Calculations on Sc2InS in R-3m (+3% uniaxial strain along [1-100]) with r²SCAN yield a volume of 21 Å³ per atom.

Calculations on NaN$_{3}$ in #12 with AM05 yield a volume of 15 Å³ per atom.

Calculations on Ni$_{3}$Sb in #139 with PET-OMat-S (machine-learned potential) yield a volume of 13 Å³ per atom. Measurements on Ni3Sb (Pmmn) find a volume of 13.02 Å³/atom (diffraction).

Calculations on ScBiS$_{3}$ in #161 ((0001)-plane biaxial strain: +2%) with HSE06 yield a volume of 25 Å³ per atom.

Calculations on CoSn2 in I4/mcm with MACE-MPA-0 (machine-learned potential) yield a volume of 19 Å³ per atom. Measurements on CoSn2 (I4/mcm) find a volume of 18.42 Å³/atom (diffraction).

Calculations on LiAgIn2Se4 in Fmm2 with PBEsol yield a volume of 26 Å³ per atom.

With PET-OMat-S (machine-learned potential), we obtain for Ni$_{9}$ZnSb$_{2}$ in #139 (I4/mmm-ordered, unlike-pair fraction 56%) a volume of 12 Å³ per atom.

Calculations on Pt$_{2}$NiSi$_{3}$ in #160 ((11-20)-plane biaxial strain: -2%) with HSE06 yield a volume of 15 Å³ per atom.

With OFR2, we obtain for CrPd$_{2}$Ag in #123 (P = 8 GPa) a volume of 14 Å³ per atom.

With LDA, we obtain for Ni$_{3}$CuO in #221 a volume of 10 Å³ per atom.

With PBEsol, we obtain for Ba$_{2}$Ag$_{2}$O$_{2}$Se in #71 a volume of 21 Å³ per atom.

With MACE-MPA-0 (machine-learned potential), we obtain for Y$_{2}$RePt$_{3}$Si$_{4}$ in #115 a volume of 17 Å³ per atom.

With PBEsol, we obtain for VWFe$_{2}$Co$_{8}$ in #115 (remark: doubtful) a volume of 11 Å³ per atom.

With r²SCAN, we obtain for Hf$_{5}$MnCo$_{4}$ in #123 a volume of 16 Å³ per atom.

Calculations on Y$_{3}$MnAl$_{3}$Si$_{2}$ in #189 with MACE-MPA-0 (machine-learned potential) yield a volume of 19 Å³ per atom.

Calculations on In2SnC in P63/mmc with HSE06 yield a volume of 20 Å³ per atom.